cubic CsLiMoO4 (space group F-43m) by GW (G0W0@PBE) => theoretical lowest direct bandgap 6.412 eV [observed: optical gap = 4.2 eV (single crystal, optical absorption edge)]
cubic BaZrO3, started as P4mm by GW (G0W0@PBE) => theoretical lowest direct bandgap 4.789 eV [observed: smallest direct gap = 5.3 eV (cubic perovskite, Gamma-Gamma)]
Ba2Sb2O5 (space group P21/c), +1% biaxial strain in the (001) plane by PBEsol+D3(BJ) => theoretical lowest direct bandgap 1.665 eV
ScAlO3 (space group R3c) by GW (G0W0@PBE) => theoretical lowest direct bandgap 7.471 eV